Simulation summary

[r2SCAN meta-GGA] ZrNiCu2Be2 (Cmmm): atomic volume = 12 Å^3/atom
[r2SCAN meta-GGA] EuPd2P2 (I4/mmm): atomic volume = 17 Å^3/atom
[DFT (PBE)] La2Au7Sb3 (R32): atomic volume = 24 Å^3/atom
[DFT (PBE)] Gd2Mn2I (P63/mmc): atomic volume = 24 Å^3/atom
[r2SCAN+rVV10] RbAl(SO4)2 (P-3): atomic volume = 13 Å^3/atom
[r2SCAN meta-GGA] TaOs (P4/mmm): atomic volume = 16 Å^3/atom
[r2SCAN meta-GGA] Be7BP3 (R3m): atomic volume = 11 Å^3/atom
[r2SCAN meta-GGA] TaNbOs (Cmmm): atomic volume = 17 Å^3/atom
[r2SCAN+rVV10] Si4H11O2(OH) (P1): atomic volume = 12 Å^3/atom
[r2SCAN meta-GGA] Ni3Tl2S2 (P63mc): atomic volume = 20 Å^3/atom
[r2SCAN meta-GGA] LiRuIn2 (Fm-3m): atomic volume = 17 Å^3/atom [observed: volume 16.69 Å³/atom (diffraction)]
[r2SCAN meta-GGA] Y2SnI2 (P-3m1), no spin: atomic volume = 37 Å^3/atom